Experiment gives WBe2 (P63/mmc) a density of 10.744 g/cm³ (X-ray density). DFT-r2SCAN predicts that C14 WBe$_{2}$ [P6$_{3}$/mmc] has a crystal density of 10.75 g/cm^3, a cohesive energy of 5.51 eV/atom and a total DOS at the Fermi energy of 0.31 per eV per atom. r²SCAN+rVV10 gives Al2TeSe4 [I4/m] a magnetization M of 0.00 μB per atom. DFT-r2SCAN gives BaYCo2O6 [P4/mmm] a V/N of 11.1 Å³ per atom. DFT-r2SCAN predicts that Fe$_{2}$GaB$_{2}$ [Cmmm] has a largest atomic magnetic moment of 1.57 Bohr magnetons, a spontaneous magnetization of 0.77 T and an absolute spin polarisation at the Fermi level of 39 %. DFT-PBE gives HfMnH7 [R3m] a calculated direct band gap of 1.55 eV. In the lab, Zn2VN3 (alloy, P63mc) shows a band gap of 2.15 eV (film, optical transmittance edge). GW (G0W0 from r²SCAN) predicts that Zn$_{2}$VN$_{3}$ [Cmc2$_{1}$] has a calculated band-gap energy of 2.36 eV. DFT-r2SCAN gives YMnPd [Imma] a magnetization M of 0.00 μB per atom. r²SCAN+rVV10 gives Cs$_{2}$NaEuBr$_{6}$ [Fm-3m] (remark: the magnetic order is undecided) a largest atomic magnetic moment of 6.23 Bohr magnetons, a spontaneous magnetization of 0.00 T and an energy of the lowest non-ferromagnetic order relative to the ferromagnetic state of -1 meV per magnetic atom.